Simulation summary

ZrHfS2Se2 (space group Cm, #8), +1.5% uniaxial strain parallel to [001] | PBE+D3(BJ) | lattice constant a 13.45 Å | lattice constant b 3.664 Å | lattice constant c 6.451 Å | density 5.867 g/cm³ | mean distance to the nearest neighbour 2.586 Å | shortest distance from Se to its first shell of neighbours 2.671 Å
α-BiLi, external pressure of 2 GPa | DFT-PBEsol (remark: without LO-TO splitting) | top optical phonon 294 cm-1
Nb2SrBa3O9 (space group P-3m1, #164), +3% (0001) biaxial strain | DFT (LDA) | volume 15.3 Å³/atom; vs measured: unstrained Nb2SrBa3O9 (P63/mmc): volume = 16.33 Å³/atom (diffraction)
PbHfSr2O6 (space group Fm-3m, #225) | DFT (r2SCAN) | volume 14.5 Å³/atom
NiPtFeMn (space group P4mm, #99), +3% (100) biaxial strain | DFT-PBE | net moment 0.00 μB/atom
rock-salt CdO | PET-MAD-S 1.6 (machine-learned potential) | volume 13.0 Å³/atom; vs measured: volume = 12.94 Å³/atom (diffraction)
Sr2ScVO6 (space group P21/c) | PBE+U | net moment 0.00 μB/atom
SbI3 (space group P63) | rev-vdW-DF2 | mean electron mass 0.42 m_e
In3Al5Au4 (space group P-42m, #111) | PET-OMat-S (machine-learned potential) | elastic constant C44 28.79 GPa | Poisson's ratio (Hill average) 0.364 | longitudinal speed of sound in a polycrystal 3.654 km/s | transverse speed of sound in a polycrystal 1.688 km/s | elastic Debye temperature 206.3 K
L12 Pt3Cu | EAM (force field) | shear modulus (Hill average) 75.36 GPa | Young's modulus (Hill average) 206.4 GPa | elastic constant C11 330.0 GPa | elastic constant C12 229.2 GPa | elastic constant C44 98.67 GPa
GaV6Si (space group Pm-3, #200), +1.5% (001) biaxial strain | MACE-MPA-0 (machine-learned potential) | volume 13.4 Å³/atom
zinc-blende GaN | DFT (LDA) | volume 11.1 Å³/atom; vs measured: GaN (P63mc): volume = 11.52 Å³/atom (diffraction)
VS2 (space group P-3m1, #164) | r2SCAN+rVV10 | volume 17.1 Å³/atom
MgPbSSe (space group R3m, #160) | PBEsol0 | theoretical smallest direct gap 3.402 eV
CuLi2RbO2 (space group I4mm, #107) | DFT-PBEsol (remark: doubtful) | hole mass (harmonic mean over directions) 2.401 m_e
rutile (TiO2), -1% (001) biaxial strain | revPBE | volume 10.7 Å³/atom; vs measured: unstrained TiO2 (P42/mnm): volume = 10.39 Å³/atom (diffraction)
Cd6S5Se (space group P3m1) | PET-MAD-S 1.6 (machine-learned potential) (remark: without LO-TO splitting) | top optical phonon 298 cm-1
NbTiSi4 (space group C2/m), +1.5% biaxial strain in the (001) plane | DFT (r2SCAN) | volume 14.9 Å³/atom
Ta2AgLiO6 (space group R32, #155), +3% (0001) biaxial strain | DFT-PBEsol (remark: doubtful) | hole mass (harmonic mean over directions) 2.220 m_e
MnCd2MgS4 (space group Pm, #6) | MACE-MPA-0 (machine-learned potential) | bulk modulus 54 GPa
Al4PAs3 (space group R3m, #160), -3% (0001) biaxial strain | PBE0 | theoretical band gap 2.47 eV
La2Ti2O7 (space group Cmc21), -0.5% biaxial strain in the (010) plane | HSEsol | theoretical band gap 4.34 eV; vs measured: unstrained La2Ti2O7 (monoclinic perovskite, P21): band gap = 3.8 eV
ZnBeTe2 (space group P3m1, #156) | MACE-MPA-0 (machine-learned potential) | bulk modulus 55 GPa
WN (space group I4/mmm, #139), +1.2% (001) biaxial strain | LAK | density of states within about 0.2 eV of the Fermi level 0.444 states/eV per atom
WTaS3Se (space group P3m1) | hybrid DFT (HSE06) | theoretical band gap 0.00 eV
VTa4N5 (space group P-6m2, #187) | DFT (r2SCAN) | energy of formation -1.32 eV/atom
LaScO3 (space group C2/m), -0.5% biaxial strain in the (100) plane | DFT (r2SCAN) | hole mass (harmonic mean over directions) 1.689 m_e | energy relative to the unstrained cell 0.593 meV/atom | mean in-plane stress, positive in tension -1.013 GPa
MoHf3N4 (space group Cmmm, #65) | DFT-PBEsol | volume 11.0 Å³/atom
VAlN2H (space group P-6m2, #187) | DFT-PBEsol | density of states within about 0.2 eV of the Fermi level 0.252 states/eV per atom | spin polarisation near the Fermi level -38.57 % | largest spin moment on one atom 0.664 μB
Li4SiGeO6 (space group Cm, #8), -2.4% uniaxial strain parallel to [001] | GLLB-SC (remark: doubtful: the differences between the cells may be largely numerical noise or rounding) | mean electron mass 0.65 m_e
WSe2, two-dimensional structure | DFT-PBE | mean distance to the nearest neighbour 2.548 Å | height between the outermost atoms 3.358 Å | lattice constant a 3.319 Å | mean distance from the Se site to its 3 nearest neighbours 2.548 Å
ReMo2S3Se3, two-dimensional structure, strained -0.75% along both in-plane axes | DFT (r2SCAN) | mean distance to the nearest neighbour 2.424 Å | height between the outermost atoms 3.356 Å | shortest distance from Se to its first shell of neighbours 2.516 Å | longest distance from Se to its first shell of neighbours 2.540 Å